{"compound": "(110)-oriented Ta2Mo surface", "space_group": "I4/mmm, no. 139", "method": "r2SCAN", "work function [eV]": 4.72}
{"compound": "Mn8Co", "space_group": "I4/mmm, no. 139", "method": "r2SCAN", "largest atomic moment [μB]": 3.77, "magnetisation [T]": 0.00, "size of the spin polarisation at Fermi level [%]": 0.00}
{"compound": "RbK2GdV2O8", "space_group": "P-3m1, no. 164", "method": "r2SCAN+U", "theoretical band gap [eV]": 3.81}
{"compound": "ordered TiGe0.125Si0.875", "space_group": "P-1, no. 2", "method": "r2SCAN", "magnetic moment [μB per atom]": 0.00}
{"compound": "Li7Ni5V6O24", "space_group": "P-1, no. 2", "method": "r2SCAN+U", "remark": "the magnetic order is undecided", "largest atomic moment [μB]": 1.64, "magnetisation [T]": 0.26, "size of the spin polarisation at Fermi level [%]": 100, "lead of parallel spins over the best other order [meV per magnetic atom]": 0.0}
{"compound": "InTa7O19", "space_group": "P-6c2, no. 188", "method": "HSE06", "theoretical least direct gap [eV]": 3.65, "theoretical band gap with spin-orbit coupling [eV]": 3.57}
{"compound": "keatite (silica)", "system": "interstitial Mg (Mg_i)", "method": "r2SCAN", "volume that one added Mg atom takes up [Å³]": 48.9, "change of the cell's net moment with one Mg atom added [μB]": 0.00}
{"compound": "Ca7Cu16SnS16", "space_group": "P-3m1, no. 164", "method": "r2SCANh", "density [g/cm³]": 4.63, "energy above competing phases [meV/atom]": 17}
{"compound": "Ag2HgSiSeS3", "space_group": "Pc, no. 7", "method": "HSE06", "theoretical band gap [eV]": 1.95}
{"compound": "K2TeCl4", "space_group": "I4/mmm, no. 139", "system": "Sb-on-Te substitution (Sb_Te)", "method": "the study of a defect (r2SCAN+rVV10, against HSE06's band edges)", "defect's formation energy in mid-gap, under the growth that favours it [eV]": 1.11}
{"compound": "LaGaSn", "space_group": "Cmcm, no. 63", "method": "r2SCAN+rVV10", "bulk modulus [GPa]": 56}
{"compound": "LiLaAs", "space_group": "P-6m2, no. 187", "method": "r2SCAN+rVV10", "theoretical band gap [eV]": 0.00}
{"compound": "MgGaF5", "space_group": "C2/c, no. 15", "method": "r2SCAN", "volume [Å³ per atom]": 11.8}
{"compound": "ZrNiAl", "space_group": "P-62m", "method": "r2SCAN", "formation energy [eV per atom]": -0.68}
{"compound": "stannite Cu2HgSnS4", "method": "r2SCAN+rVV10", "density [g/cm³]": 5.67, "energy above competing phases [meV/atom]": 10, "cohesive energy [eV/atom]": 3.48, "states at Fermi level [per eV per atom]": 0.00, "lab value": "density = 5.66 g/cm³ (tetragonal, from X-ray cell)"}
{"compound": "Rh3AuZn4", "space_group": "Pmmm, no. 47", "method": "r2SCAN", "bulk modulus [GPa]": 181}
{"compound": "ordered Pd3Cd0.5Zn1.5", "space_group": "P21/m, no. 11", "method": "r2SCAN", "volume [Å³ per atom]": 14.7}
{"compound": "Ba3LaV3O12", "space_group": "Cm, no. 8", "method": "r2SCAN+rVV10", "magnetic moment [μB per atom]": 0.00}
{"compound": "FeTh5Se4", "space_group": "C2/m", "system": "no spin", "method": "r2SCAN", "volume [Å³ per atom]": 26.3}
{"compound": "CrVO4-type thallium(III) phosphate", "method": "r2SCAN+rVV10", "shear modulus [GPa]": 38, "Young's modulus [GPa]": 97}
{"compound": "BaSb2S4", "space_group": "P21/c, no. 14", "method": "r2SCAN+rVV10", "volume [Å³ per atom]": 26.5, "lab value": "volume = 26.58 Å³/atom (diffraction)"}
{"compound": "Cd2TeO5", "space_group": "C2/c", "method": "r2SCAN", "theoretical band gap [eV]": 1.21}
{"compound": "CdGa2GeN4", "space_group": "I-42m, no. 121", "method": "DD-r2SCANH with spin-orbit coupling", "theoretical band gap [eV]": 2.76}
{"compound": "PdGa8Ge3Br32", "space_group": "C2/m, no. 12", "method": "HSE06+D3", "volume [Å³ per atom]": 30.9}